Computed values

Crystal & Symmetry & Case & Functional & Remark & Result & measured \\
\hline
Ac4SiGeI4 & P2/m & +1.2% biaxial strain in the (001) plane & PET-OMat-S+D3(BJ) (machine-learned potential) & - & mean in-plane stress, positive in tension 0.566 GPa & - \\
ordered In0.25Ga0.75P & P3m1 & -2% biaxial strain in the (10-10) plane & rev-vdW-DF2 & - & hole mass (harmonic mean over directions) 0.269 m_e; energy relative to the unstrained cell 9.265 meV/atom; mean in-plane stress, positive in tension -3.391 GPa & - \\
Ba2Li2STeF2 & P4mm & - & TASK & - & median energy of the optical transitions 8.121 eV & - \\
Ni7Ge & P-6m2 & +3.6% biaxial strain in the (0001) plane & HISS & - & net magnetic moment 0.69 μB per atom & - \\
InTe2 & P-3m1 & -1% biaxial strain in the (10-10) plane & HSE06 hybrid DFT & - & theoretical band gap 0.00 eV & - \\
LuGaSn2 & P4/nmm & - & PET-OMAD-S (machine-learned potential) & - & volume 22.4 Å³ per atom & - \\
PdGe3P4 & I-42m & - & SG4 & - & density of states within about 0.2 eV of the Fermi level 0.052 states/eV per atom & - \\
tantalum phosphide & I41md & +3% biaxial strain in the (100) plane & SCAN & - & energy relative to the unstrained cell 29.04 meV/atom; mean in-plane stress, positive in tension 10.08 GPa & - \\
Li2MoTe4 & I-42m & - & SCAN & - & theoretical smallest direct gap 0.766 eV & - \\
YCd4 & Pmma & - & r2SCAN meta-GGA & - & formation energy -0.24 eV per atom & - \\
ordered Ga0.8Al0.2Sb & Cm & -0.8% biaxial strain in the (11-20) plane & PET-MAD-S 1.6 (machine-learned potential) & - & volume 28.7 Å³ per atom & - \\
ordered PbS0.2Se0.8 & C2/m & - & PET-MAD-S 1.6 (machine-learned potential) & - & volume 29.0 Å³ per atom & - \\
Ta3V2Al6 & Cmmm & - & PET-OMAD-S (machine-learned potential) & - & lowest optical phonon at the zone centre (negative if imaginary) -61.17 cm⁻¹ & - \\
AgZnGaS3 & Cm & +2% biaxial strain in the (001) plane & r2SCAN meta-GGA & - & mean electron effective mass 0.18 electron masses & - \\
Mg2ZnSnO4 & C2/m & - & mBEEF & - & volume 11.7 Å³ per atom & - \\
Pb2HgSnSe2S2 & Pm & - & GGA-PBEsol & - & formation energy -0.39 eV per atom & - \\
NaYCl2Br2 & R3m & - & PET-OMat-S (machine-learned potential) & - & lowest optical phonon at the zone centre (negative if imaginary) 45.80 cm⁻¹ & - \\
Ba2HfO4 & I4/mmm & at 15 GPa & r2SCAN meta-GGA & doubtful: two programs disagree under PBEsol & elastic constant C33 327.1 GPa; Poisson's ratio (Hill average) 0.345; longitudinal speed of sound in a polycrystal 5.845 km/s & - \\
In5AsAlP7 & R3m & -3% biaxial strain in the (0001) plane & GFN1-xTB (tight binding) & - & energy relative to the unstrained cell 20.63 meV/atom; mean in-plane stress, positive in tension -4.563 GPa & - \\
C2ClNO & P-1 & - & N12-SX & doubtful & hole mass (harmonic mean over directions) 5.442 m_e & - \\
Ga2Al2B3As7 & R3m & +3% biaxial strain in the (0001) plane, other dimensions held & HSE06 hybrid DFT & - & theoretical band gap 0.78 eV & - \\
NbNi2Fe & P4/mmm & - & rVV10 & - & net magnetic moment 0.52 μB per atom & - \\
ordered Sn0.5625Si0.4375 & P3m1 & - & SevenNet-l3i5 (machine-learned potential) & - & volume 28.7 Å³ per atom & - \\
ZnLa5S8 & I-4 & - & PET-OMat-S (machine-learned potential) & - & formation energy -1.92 eV per atom & - \\
ordered Mg0.5Zn0.5Se & Pmn21 & - & SG4 & - & energy relative to the Pmc21 order -0.176 meV/atom & - \\
MgSiO3 post-perovskite & Cmcm & - & HSE06 hybrid DFT & - & lattice constant a 2.679 Å; lattice constant b 9.081 Å; lattice constant c 6.641 Å; density 4.127 g/cm³; mean distance to the nearest neighbour 1.840 Å; shortest distance from Si to its first shell of neighbours 1.787 Å & MgSiO3 (enstatite (orthorhombic), Pbca): density 3.18 g/cm³ (synthetic) \\
In5BiSe4 & Immm & - & GGA-PBEsol & - & density of states within about 0.2 eV of the Fermi level 0.405 states/eV per atom; shear modulus (Hill average) 18.10 GPa; Young's modulus (Hill average) 48.80 GPa; Poisson's ratio (Hill average) 0.348; longitudinal speed of sound in a polycrystal 3.308 km/s; transverse speed of sound in a polycrystal 1.595 km/s & - \\
Cs2TaOBr5 & I4mm & on the lattice of Cs2TaOCl5 & r2SCAN meta-GGA & doubtful & mean electron effective mass 1.00 electron masses & - \\
Ag2MoO4 & Fd-3m & - & HSE06 hybrid DFT & - & theoretical band gap 3.65 eV & optical gap 3.38 eV (the highest of five samples, the lowest being 3.30 eV, at an unstated temperature, by diffuse reflectance, on a powder) \\
C17H10N5O8Se4 & P-1 & - & rVV10 & - & lowest optical phonon at the zone centre (negative if imaginary) 21.99 cm⁻¹ & - \\
Ca2SnPbAsP & P4mm & - & HSE06 hybrid DFT & - & volume 27.3 Å³ per atom & - \\
Ti3CrCN & Amm2 & - & r2SCAN meta-GGA & - & density of states within about 0.2 eV of the Fermi level 0.404 states/eV per atom; spin polarisation near the Fermi level -11.17 %; largest spin moment on one atom 1.395 μB & - \\